PET-MAD-S 1.6+D3(BJ) (machine-learned potential) run on InSb in P4₂/mnm finished: average volume per atom = 36.3 Å³ per atom [observed: InSb (F-43m): volume 34.12 Å³/atom (diffraction)]
r2SCAN run on Ba₇Sb₃N₂ in I4/mmm, at 1.5 GPa finished: average volume per atom = 34.1 Å³ per atom